Simulation summary

formula & symmetry & case & method & remark & result & expt. \\
\hline
BaZrPd2Sb2 & P-3m1 & (11-20) surface, 4.6 Å film & DFT-PBEsol & - & IP 3.99 eV & - \\
Mn6In3GaAl2 & Cm & - & MACE-MPA-0 (machine-learned potential) & doubtful: it relaxed to a cell whose proportions differ from the given one's by over 8% & vt (polycrystal) 2.204 km/s; θD from elastic constants 295.3 K & - \\
KIn2ClBr2 & I4/mmm & Rb substituting for K, 1 in 5 & DFT-r2SCAN & - & a 4.628 angstrom; c-axis lattice parameter 19.73 angstrom; average distance from the impurity site to the 6 nearest atoms 3.356 angstrom; relative variation of the volume per atom 0.725 % & - \\
tetragonal Cs2OsO2Cl4 & I4/mmm, tetragonal & - & DFT-r2SCAN & - & heat of formation -1.54 eV atom⁻¹ & - \\
MgNi3 & P-4m2 & neutral Ni vacancy (12-fold site), 24-atom cell & r2SCAN+rVV10 & - & electronic DOS in a window of about ±0.4 eV centered on the Fermi energy 1.132 states/eV per atom & - \\
cubic HfRh3B & Pm-3m, cubic & - & DFT-r2SCAN & - & a 4.096 angstrom & - \\
Cu2Sb2Se5 & - & neutral selenium monovacancy (next to 2 Cu) in a sheet, 36-atom cell & r2SCAN+SOC & - & work function φ 5.53 eV & - \\
(100) tetragonal Fe4CoPt3 surface & I4/mmm, tetragonal & 3.8 Å film & HISS & doubtful: the cells may be in different spin or electronic states, so their differences needn't come from the stated change & net spin moment 2.17 μB/atom & - \\
rhombohedral Pt4PdS8 & R-3m, rhombohedral & neutral palladium self-interstitial, 26-atom cell, from the pure elements & DFT-r2SCAN & - & formation energy 0.10 eV & - \\
tetragonal Y3Ru2Ni & P4/mmm, tetragonal & neutral yttrium monovacancy (14-fold site), 24-atom cell, from the pure elements & DFT-r2SCAN & doubtful: a label or description may not fit the structure that was computed & formation energy 5.35 eV & - \\
orthorhombic PdSe2 & Pbca & Re substituting for Pd, 1 in 8 & PBEsol+DMFT & - & largest screened d-shell local moment in the paramagnetic phase 0.095 μB; instantaneous d-shell moment (maximum over sites) 0.903 μB & - \\
chalcopyrite CuBS2 & - & nickel substitutional on copper, 1 in 8 & DFT-r2SCAN & - & energy of substitution 0.25 eV & - \\
cubic Ir3Si7 & Im-3m, cubic & neutral iridium monovacancy, 40-atom cell, Ir-rich & SevenNet-0 (machine-learned potential) & - & formation energy 2.63 eV & - \\
(001) CaGeO3 perovskite surface & Pnma, orthorhombic & 5.3 Å film & DFT-PBEsol & - & surface formation energy 0.96 J m-2 & - \\
NaSnBr3 & - & sulfur substitutional on bromine (next to 3 Na and 3 Sn) in a sheet, 1 in 12 & DFT-HSE06 & - & calculated largest energy gap near the Fermi level 2.239 eV; calculated E_LUMO − E_HOMO 0.000 eV & - \\
orthorhombic CrFePd5Pt & Amm2, orthorhombic & - & DFT-PBEsol & - & heat of formation -0.09 eV atom⁻¹ & - \\
(100) tetragonal Li2SrSnSe4 surface & I-42m, tetragonal & 10.5 Å film & TASK & - & calculated direct band gap 2.811 eV & - \\
(11-20) hexagonal TiCuAl surface & P-6m2, hexagonal & 10.5 Å film & DFT-HSE06 & - & electronic DOS in a window of about ±0.2 eV centered on the Fermi energy 0.622 states/eV per atom & - \\
La5Sn3O & P63/mcm & C substituting for O, 1 in 4 & DFT-HSE06 & doubtful: it includes the strain energy of another functional's geometry & energy of substitution 5.14 eV & - \\
cubic ScRhZn4 & F-43m, cubic & tungsten substitutional on scandium, 1 in 4 & r2SCAN+D3(BJ)-ATM & - & net μ_spin per cell 3 μB; largest on-site spin moment 1.668 μB & - \\
monoclinic ordered LiTe0.5S1.5 & P21/c, monoclinic & - & sX-LDA & doubtful: the result may owe much to the strain of another method's geometry & calculated direct band gap 1.087 eV & band gap 1.95 eV (powder, diffuse reflectance) \\
orthorhombic CdZn6O7 & Imm2, orthorhombic & - & DFT-HSE06 & - & a 3.270 angstrom; lattice constant b 23.08 angstrom; c-axis lattice parameter 4.624 angstrom & - \\
Sc2ZrN3 & - & film, in (001) orientation,, about 10 Å thick ({110} on the underlying cubic axes), with Y for the outermost Sc & HISS & - & electronic DOS in a window of about ±0.2 eV centered on the Fermi energy 0.377 states/eV per atom & - \\
rhombohedral Ag4GeSb3Te8 & R-3m, rhombohedral & bromine substitutional on tellurium (next to 3 Ag and 3 Sb), 1 in 16 & DFT-PBEsol & - & electronic DOS in a window of about ±0.4 eV centered on the Fermi energy 0.299 states/eV per atom & - \\
(010) orthorhombic V2Rh3 surface & Immm, orthorhombic & 7.1 Å film & DFT-PBEsol & - & surface formation energy 3.00 J m-2 & - \\
hexagonal Mn2Fe9Co & P-6m2, hexagonal & - & SevenNet-l3i5 (machine-learned potential) & not the ground state & elastic stiffness constant C44 117.3 GPa; Voigt-Reuss-Hill Poisson ratio ν_VRH 0.321 & - \\
(10-11) rhombohedral Li2CaAg2P2 surface & R-3m, rhombohedral & 10.9 Å film & DFT-HSE06 & - & calculated band gap 0.90 eV & - \\
SrBiO3 & - & film, in (11-20) orientation,, about 12 Å thick (on the ordered crystal's own axes) & DFT-PBEsol & - & CBM depth below vacuum 4.13 eV & - \\
(100) monoclinic Zr3Ta2C5 surface & C2/m, monoclinic & 9.3 Å film & AM05 & doubtful & work function φ 4.15 eV & - \\
Ba2LaO3 & - & film, in (001) orientation,, about 12 Å thick (on the ordered crystal's own axes) & DFT-PBEsol & - & electronic DOS in a window of about ±0.2 eV centered on the Fermi energy 0.335 states/eV per atom & - \\
Ba2Ir2SnSi & P4mm & Ge substituting for Sn, 1 in 4 & DFT-HSE06 & doubtful: it relaxed to a cell whose proportions differ from the given one's by over 8% & electronic DOS in a window of about ±0.4 eV centered on the Fermi energy 0.499 states/eV per atom & - \\
URuB4 & Cmmm & (010) surface, 14.0 Å film & PET-MAD-S 1.6 (machine-learned potential) & - & surface formation energy 2.88 J m-2 & - \\